Simulation summary

Formula	Space group	Case	Theory	Remark	Result	measured
PbO	P4/nmm	-	HSE06+D3	-	mean atomic volume 19.1 A^3/atom	volume 19.88 Å³/atom (300 K, diffraction)
pyrochlore yttrium dititanate	-	-	BEEF-vdW	-	cell parameter a 10.189 Å	a = 10.09 Å (pyrochlore, X-ray diffraction)
LaAu	Pnma	-	optB86b-vdW	-	formation enthalpy -0.83 eV atom⁻¹	-
orthorhombic barium dibromide	-	-	rVV10	-	cell parameter a 8.286 Å; b 4.967 Å; c 10.008 Å	a = 8.276, b = 4.956, c = 9.919 Å (diffraction, on the paper's own axes)
spinel trisilicon tetranitride	-	geometry: r2SCAN	G₀W₀@HSE06	-	calculated E_g (direct) 5.80 eV	band gap 4.85 eV (powder, soft X-ray emission and absorption)
beryllium telluride	F4̄3m, no. 216	-	r²SCAN+D3	of the electrons alone, at long wavelengths	index of refraction 2.63; Δn 0.000	refractive index 2.65 (at 589 nm)
tetradymite-type Sb₂Te₂Se	-	-	r²SCAN	-	mean atomic volume 32.3 A^3/atom	volume 30.32 Å³/atom (302 K, diffraction)
spinel CuRh₂S₄	Fd3̄m, no. 227	-	BEEF-vdW	-	longitudinal wave velocity v_l 5.12 km/s; speed of sound (shear) 2.40 km/s; Debye temperature (Θ_D) 309 K	-
ZnB₁₂O₁₄(OH)₁₀	P2₁/c, no. 14	-	BEEF-vdW	-	formation enthalpy -1.89 eV atom⁻¹	-
strontium dioxide	I4/mmm, no. 139	-	r²SCAN	-	formation enthalpy -2.09 eV atom⁻¹	formation enthalpy -631.4 kJ/mol, or -2.181 eV/atom (298 K)
CdCl2-type nickelous chloride	-	-	PBE+D3	D3 may have made this false	spin magnetic moment of Ni 1.47 Bohr magnetons	ordered moment 2.11 μB (CdCl2 type, for Ni)
scandium orthoaluminate perovskite	Pnma, no. 62	-	vdW-DF-cx	-	cell parameter a 5.233 Å; b 7.219 Å; c 4.930 Å	a = 5.231, b = 7.2, c = 4.936 Å (293 K, diffraction, on the paper's own axes)